First-principles data

RhFe7 in Fm-3m
functional: HSE06 hybrid DFT
volume per atom: 13.0 Å³/atom

Au4Ni in I4/mmm
functional: GGA-PBEsol
heat of formation: 0.02 eV atom⁻¹

YZn2Al in Cmcm
functional: TM
calculated band-gap energy: 0.00 eV

AgGaTe2 in F-43m
functional: GGA-PBEsol
volume per atom: 30.4 Å³/atom
observed: AgGaTe2 (I-42d): volume = 29.51 Å³/atom (diffraction)

FeH3 in Pm-3m
functional: GGA-PBEsol
magnetic moment per atom: 0.15 Bohr magnetons per atom

ScCl3 in P63/m
functional: GGA-PBEsol
calculated direct band gap: 3.087 eV

Y2ScInN4 in Pmmm
functional: HSE06 hybrid DFT
volume per atom: 13.3 Å³/atom

SmNiSi in I41md
functional: HISS
DOS near E_F (about ±0.2 eV): 0.482 states/eV per atom
spin polarization P close to the Fermi level: 9.04 %
largest single-site spin moment (m_max): 5.063 Bohr magnetons

HfZrTi6N8 in Fmmm, [100], [010] shear strain component = +4.5%
functional: PET-OMAD-S (machine-learned potential)
ΔE vs. the undeformed cell: 6.959 meV/atom
shear stress τ: 4.993 GPa

InSiTe3, nanosheet, +3% equibiaxial in-plane strain
functional: r2SCAN meta-GGA
E_vac − E_CBM: 4.61 eV

W2B in I4/mcm
functional: HISS+SOC
volume per atom: 12.1 Å³/atom
observed: volume = 12.26 Å³/atom (diffraction)

Pd2Ni2In2BiSb in Pm
functional: r2SCAN meta-GGA
heat of formation: -0.26 eV atom⁻¹

Mo5Al2C2N in R-3m, 5 GPa
functional: TASK
DOS near E_F (about ±0.2 eV): 0.772 states/eV per atom

LaYScAlO6 in R3, uniaxial strain ε = -1% along [11-20]
functional: r2SCAN meta-GGA
ΔE vs. the undeformed cell: 0.950 meV/atom
uniaxial tensile stress (negative in compression): -2.284 GPa

WCr2PtC in P4/mmm, (001)-plane biaxial strain: +0.5%
functional: GGA-PBEsol
magnetic moment per atom: 0.00 Bohr magnetons per atom

Pb7Se3Te4 in R3m
functional: MACE-MPA-0 (machine-learned potential)
heat of formation: -0.49 eV atom⁻¹